First-principles data

Within PBEsol, cubic Ni₄TiGeO₈ in F4̄3m ((111)-plane biaxial strain: +0.75%) is found to have a cell parameter a of 8.255 Å, a ρ_calc of 5.708 g/cm3, a mean nearest-neighbour distance of 1.881 Å, a shortest Ge nearest-neighbour distance of 1.806 Å, a distance from germanium to the furthest atom in its first coordination sphere of 1.809 Å and an ε⊥ (normal to the (111) plane) of -0.788 %.
Within PBEsol, Al6P5As in P3m1 is found to have a cell parameter a of 3.893 Å, a c lattice constant of 19.07 Å, a ρ_calc of 2.599 g/cm3, a mean nearest-neighbour distance of 2.374 Å, a shortest Al nearest-neighbour distance of 2.368 Å and a distance from aluminum to the furthest atom in its first coordination sphere of 2.452 Å.
Within PBEsol, orthorhombic Cs₂AgTaS₄ in Fddd (+2% [001] uniaxial strain) is found to have a cell parameter a of 5.872 Å, a b of 13.97 Å, a c lattice constant of 24.89 Å, a ρ_calc of 4.445 g/cm3, a mean nearest-neighbour distance of 2.625 Å and a shortest Ta nearest-neighbour distance of 2.290 Å. Measurements on Cs2AgTaS4 (Fddd) find a = 5.976, b = 14.098, c = 24.61 Å (diffraction, on the paper's own axes).
Co2HfSi2 in I4/mmm was studied in PBEsol, where its cell parameter a equals 3.698 Å, its c lattice constant equals 9.554 Å, its ρ_calc equals 8.959 g/cm3, its mean nearest-neighbour distance equals 2.349 Å, its shortest Hf nearest-neighbour distance equals 2.860 Å and its distance from hafnium to the furthest atom in its first coordination sphere equals 3.021 Å.